Pd3In (Pm-3m); the RPA on formation and cohesion (on PBEsol's orbitals) (remark: from fcc In); RPA formation energy: -0.49 eV per atom; vs experiment: Pd3In (I4/mmm): formation enthalpy -212.6 kJ/mol (powder, 320 K, liquid-tin solution calorimetry)